Relaxed structures from a DFT study of Hf on Zn's site in ZnTe (F-43m)

They can include metastable forms and reference structures, such as a clean host or a free molecule. Learned potentials proposed many of the starting structures, and made any amorphous part.

A periodic cell (HfTe27Zn26, charge -1, atomic moments summing to 0.6 μB), relaxed in r2SCAN+rVV10 with forces of up to 0.14 eV/Å left:
54
Lattice="9.1221 0 -9.1221 0 9.1221 -9.1221 9.1221 9.1221 0" pbc="T T T"
Te 10.596 10.608 -16.773
Te 13.626 13.585 -16.674
Te 16.613 16.689 -16.736
Zn 12.193 9.215 -15.179
Zn 18.222 15.246 -15.244
Zn 15.104 12.061 -15.113
Te 16.683 13.732 -13.773
Te 10.616 7.625 -13.725
Te 7.591 10.661 -13.698
Te 10.693 13.585 -13.724
Te 13.652 16.719 -13.695
Te 13.775 10.445 -13.591
Zn 12.258 12.058 -12.254
Zn 9.141 3.173 -12.232
Zn 12.144 6.129 -12.184
Zn 3.047 9.124 -12.164
Zn 9.125 9.146 -12.174
Zn 15.183 15.198 -12.174
Te 16.377 10.962 -10.997
Te 10.632 4.597 -10.652
Te 7.576 7.618 -10.667
Te 4.563 10.658 -10.659
Te 10.638 10.661 -10.655
Te 7.592 13.732 -10.658
Te 13.608 13.712 -10.674
Te 10.64 16.69 -10.701
Te 13.638 7.582 -10.636
Hf 17.905 9.299 -9.458
Zn 12.129 3.042 -9.148
Zn 6.014 3.142 -9.099
Zn 15.058 6.02 -9.078
Zn 9.104 6.126 -9.133
Zn 6.069 9.139 -9.111
Zn 12.161 9.136 -9.134
Zn 9.098 12.185 -9.142
Zn 12.134 15.229 -9.146
Te 7.583 4.592 -7.617
Te 4.522 7.616 -7.622
Te 10.638 7.616 -7.608
Te 7.585 10.661 -7.603
Te 13.672 10.657 -7.601
Te 10.625 13.692 -7.613
Zn 9.098 3.057 -6.126
Zn 6.05 6.111 -6.101
Zn 12.138 6.066 -6.098
Zn 9.115 9.143 -6.088
Zn 15.184 9.122 -6.064
Zn 12.143 12.171 -6.08
Te 4.539 4.578 -4.575
Te 7.622 7.563 -4.632
Te 10.625 10.654 -4.549
Zn 9.176 6.034 -3.174
Zn 6.085 3.088 -3.048
Zn 7.16 8.031 -2.018
